First-principles data

r2SCAN+rVV10 gives β-BiTaO4 a m*_DOS,e of 3.37 m0, a density of states effective mass of holes mdh of 2.25 m0, a smallest splitting between the lowest and next conduction bands near the conduction band minimum of 0.02 eV, a m*e along the lightest axis of 0.58 m0, an electron effective mass in the heaviest direction of 5.35 m0 and an energy separation between the CBM and the opposite-spin conduction band edge of 0.00 eV. DFT-r2SCAN predicts that SrAl2O4 [P2_1, monoclinic] has a shear modulus μ of 49 GPa and a modulus of elasticity in tension of 123 GPa. DFT-r2SCAN predicts that ErGaO3 [P6_3cm, hexagonal] (remark: 4f moments left out) has a magnetization M of 0.00 Bohr magnetons per atom. DFT-r2SCAN gives FeSbTe [P2_1/c, monoclinic] a density of 7.91 g/cm3, a formation energy with respect to competing phases of 82 meV atom⁻¹, a cohesive energy Ec of 3.17 eV/atom and a DOS at EF of 0.13 per eV per atom. In experiments on it, the density is 7.97 g/cm³ (arsenopyrite type, 298 K, X-ray density). DFT-r2SCAN predicts that the (11-20) surface of Ta5P6 [P63/mcm] has an E_surf of 1.17 J/m². r2SCAN+rVV10 predicts that LaSb2 [Cmce, orthorhombic] has a ΔEf of -1.04 eV/atom. In experiments on it, the formation enthalpy is -0.954 eV/atom (300 K, direct-reaction isoperibol calorimetry). DFT-r2SCAN predicts that the (112) surface plane of TaRhGe [Pnma, orthorhombic] has a WF of 4.67 eV. DFT-r2SCAN predicts that the (010) surface plane of HoCo2Ga3 [Cmcm, orthorhombic] has an adsorption energy of intact NH3 (r²SCAN) of -1.01 eV. DFT-r2SCAN gives MgGa2Te4 [I-4, tetragonal] a shear modulus μ of 17 GPa and a modulus of elasticity in tension of 42 GPa. DFT-r2SCAN predicts that the (100) surface plane of Lu2Pd2Sn [P4/mbm, tetragonal] has an E_surf of 1.36 J/m². DFT-r2SCAN predicts that the (11-22) surface plane of TbNi3Cu2 [P6/mmm, hexagonal] (no spin) has a WF of 4.08 eV. DFT-r2SCAN predicts that In8As7N [F-43m] has a shear modulus μ of 28 GPa and a modulus of elasticity in tension of 72 GPa. r2SCAN+U+rVV10 predicts that Sc7V9O24 [P1, triclinic] has a volume per atom of 11.0 Å3/atom. DFT-r2SCAN gives a neutral missing carbon atom (Va_{C}) in TiV2C3 [C2/m, monoclinic] (C-rich) a formation energy E_f of -0.31 eV. DFT-r2SCAN gives Ag3BiSe4 [P-1] an optical dielectric constant calculated with r2SCAN of 15.36. DFT-r2SCAN predicts that Mg4PdGa3 [Pmm2, orthorhombic] has an average energy of a set of vacancies of 0.56 eV.